BiAgSeS [P3m1] | HSE06 | volume: 26.2 Å³ per atom
Hf$_3$Al$_2$B$_4$ [R32], +1.6% axial strain in the [1$\bar{1}$00] direction | r2SCAN | volume: 12.5 Å³ per atom
KLi3TiS4 [P-43m] | HSE06 | volume: 25.4 Å³ per atom
RhTeS$_2$ [C2/m], +0.8% (001) biaxial strain | N12 | volume: 20.7 Å³ per atom
Sr$_2$PtRh$_3$ [R$\bar{3}$m] | HSE06 | volume: 19.0 Å³ per atom
Y$_2$Pt$_3$NiAl$_2$ [P3m1] | PET-OMat-S (machine-learned potential) | volume: 18.4 Å³ per atom
La$_3$Zn$_2$ [I4/mmm] | PBEsol | volume: 26.7 Å³ per atom
Mo$_2$IrNi [Pmm2] | r2SCAN | volume: 13.9 Å³ per atom
Nb$_8$Hf [I4/mmm] | GFN1-xTB (tight binding) | volume: 19.9 Å³ per atom
TiGe [Immm] | HSE03 | volume: 16.5 Å³ per atom
TiCu3 [Fm-3m] | EAM (force field) | volume: 13.7 Å³ per atom
TiZnGa$_2$ [P4/mmm] | MS2 | volume: 14.7 Å³ per atom
magnesium orthosilicate [P$\bar{3}$m1] | PET-OMat-S (machine-learned potential) | volume: 10.8 Å³ per atom [measured: Mg2SiO4 (Pnma): volume = 10.37 Å³/atom (295 K, diffraction)]
MgZrZn [P4/nmm] | PET-MAD-S 1.6 (machine-learned potential) (remark: doubtful: it relaxed to a cell whose proportions differ from the given one's by over 8%) | volume: 19.7 Å³ per atom
RbAgSe [P4/nmm] | PBEsol | volume: 27.0 Å³ per atom
Hf2ZrGa3Al6 [Fmmm], at 2 GPa | rMS-RPBEl | volume: 17.1 Å³ per atom
TaWN [P31m] | r2SCAN | volume: 12.8 Å³ per atom
CsRb3Pb4I12 [Pm] | r2SCAN | volume: 44.9 Å³ per atom
CaCrOTe [Pmn2$_1$] | HSE06 (remark: doubtful) | volume: 21.7 Å³ per atom
Al$_2$PAs [P$\bar{4}$m2], -2.4% axial strain in the [001] direction | optPBE-vdW | volume: 22.1 Å³ per atom
SrPdAuSiGe [C2] | PBEsol | volume: 19.4 Å³ per atom
NaLiTe [F-43m] | r2SCAN | volume: 27.8 Å³ per atom [measured: NaLiTe (Pnma): volume = 25.07 Å³/atom (diffraction)]
Ga$_2$AlN$_3$ [P3m1], pressure: 20 GPa | MS-PBEl | volume: 10.3 Å³ per atom
2H-silicon carbide, +0.8% (11$\bar{2}$0) biaxial strain | WC | volume: 10.7 Å³ per atom [measured: unstrained SiC (P63mc): volume = 10.34 Å³/atom (diffraction)]